{"compound": "alpha-manganese molybdate", "space_group": "C2/m", "method": "revPBE+D3", "remark": "D3 may have made this false", "volume [A^3/atom]": 14.1, "expt.": "volume 14.23 Å³/atom (diffraction)"}
{"compound": "B2 NiGa", "method": "PBEsol", "volume [A^3/atom]": 11.9, "expt.": "volume 12.02 Å³/atom (diffraction)"}
{"compound": "RbFeMo2O8", "space_group": "P-3m1", "method": "BLYP", "volume [A^3/atom]": 19.5}
{"compound": "α-tungsten monoboride", "method": "r2SCAN+D3", "volume [A^3/atom]": 10.2, "expt.": "volume 10.27 Å³/atom (diffraction)"}
{"compound": "CaB3O3(OH)5·4H2O", "space_group": "P21/c", "method": "LDA", "volume [A^3/atom]": 7.5}
{"compound": "beta-ruthenium tetraphosphide", "space_group": "P1̄", "method": "vdW-DF-cx", "volume [A^3/atom]": 15.5, "expt.": "volume 15.44 Å³/atom (diffraction)"}
{"compound": "Pt₂Al₃", "space_group": "P3̄m1", "method": "PBE0", "volume [A^3/atom]": 15.9}
{"compound": "Gd5Si3", "space_group": "P63/mcm", "method": "r2SCAN+rVV10", "volume [A^3/atom]": 25.2, "expt.": "volume 25.19 Å³/atom (diffraction)"}
{"compound": "potassium tetracyanocadmate", "space_group": "Fd3̄m", "method": "PBE", "volume [A^3/atom]": 25.2, "expt.": "volume 24.06 Å³/atom (diffraction)"}
{"compound": "A-type praseodymium(III) oxide", "method": "B3LYP", "volume [A^3/atom]": 16.5, "expt.": "Pr2O3 (P321): volume 15.40 Å³/atom (diffraction)"}
{"compound": "BaCuSeF", "space_group": "P4/nmm", "method": "PBE0", "volume [A^3/atom]": 20.6}
{"compound": "LiInS2", "space_group": "Pna21", "method": "rev-vdW-DF2", "volume [A^3/atom]": 22.8, "expt.": "volume 22.43 Å³/atom (diffraction)"}
{"compound": "double perovskite lanthanum magnesium titanate", "method": "revPBE+D3", "volume [A^3/atom]": 12.2, "expt.": "volume 12.10 Å³/atom (diffraction)"}
{"compound": "Nb3Ir", "space_group": "Pm-3n", "method": "LAK", "volume [A^3/atom]": 17.6, "expt.": "volume 16.89 Å³/atom (diffraction)"}
{"compound": "hcp hafnium", "method": "revTPSS", "volume [A^3/atom]": 21.7, "expt.": "volume 22.35 Å³/atom (diffraction)"}
{"compound": "Tl₂Hg₃Te₄", "space_group": "C2/c", "method": "revPBE", "remark": "it relaxed far from the starting structure", "volume [A^3/atom]": 52.4, "expt.": "volume 31.42 Å³/atom (293 K, diffraction)"}
{"compound": "CoPS3", "space_group": "C2/m", "method": "PBEsol", "volume [A^3/atom]": 17.5}
{"compound": "Cu2Sb-type dimanganese antimonide", "method": "optB86b-vdW", "volume [A^3/atom]": 16.0, "expt.": "volume 18.17 Å³/atom (diffraction)"}
{"compound": "cubic cesium tin chloride", "space_group": "Pm3̄m", "method": "r2SCAN+D4", "volume [A^3/atom]": 34.1, "expt.": "volume 33.35 Å³/atom (diffraction)"}
{"compound": "LiNO3", "space_group": "R-3c", "method": "PBE0", "volume [A^3/atom]": 9.7}
{"compound": "Na₂Zn₃(SeO₃)₄", "space_group": "C2/c", "method": "MS2", "volume [A^3/atom]": 14.3, "expt.": "volume 14.16 Å³/atom (293 K, diffraction)"}
{"compound": "ZrIr", "space_group": "Pm3̄m", "method": "PET-MAD (a learned potential that was trained on r2SCAN), at its own relaxed structure and not DFT's", "volume [A^3/atom]": 18.0, "expt.": "volume 18.26 Å³/atom (diffraction)"}
{"compound": "zinc-blende gallium arsenide", "space_group": "F4̄3m", "method": "vdW-DF3-opt2", "volume [A^3/atom]": 23.2, "expt.": "volume 22.59 Å³/atom (diffraction)"}
{"compound": "fluorite-type AuGa₂", "method": "PBEsol, at 300 K with vibrations, on the crystal relaxed again in that", "volume [A^3/atom]": 19.0, "expt.": "volume 18.57 Å³/atom (diffraction)"}
{"compound": "NaCl-type ytterbium telluride", "method": "HSE06+D3", "volume [A^3/atom]": 30.4, "expt.": "volume 32.25 Å³/atom (diffraction)"}
{"compound": "B2 ruthenium aluminide", "space_group": "Pm3̄m", "method": "PBEsol", "volume [A^3/atom]": 13.2, "expt.": "volume 13.39 Å³/atom (diffraction)"}
{"compound": "ThCr2Si2-type BaPd₂As₂", "space_group": "I4/mmm", "method": "SCAN", "volume [A^3/atom]": 22.1}
{"compound": "β-palladium hydride", "method": "SCAN", "volume [A^3/atom]": 8.5, "expt.": "volume 8.52 Å³/atom (diffraction)"}
{"compound": "demicheleite-(Br) (bismuth sulfobromide)", "method": "LAK", "volume [A^3/atom]": 30.0, "expt.": "volume 26.00 Å³/atom (diffraction)"}
{"compound": "FeB-type manganese monoboride", "space_group": "Pnma", "method": "HSEsol", "volume [A^3/atom]": 8.9, "expt.": "volume 8.59 Å³/atom (300 K, diffraction)"}
{"compound": "thallium vanadium sulfide", "space_group": "I4̄3m", "method": "LAK", "volume [A^3/atom]": 29.6, "expt.": "volume 26.41 Å³/atom (diffraction)"}
{"compound": "lanthanum copper oxysulfide", "space_group": "P4/nmm", "method": "HSE06+D3", "volume [A^3/atom]": 16.1, "expt.": "volume 17.00 Å³/atom (diffraction)"}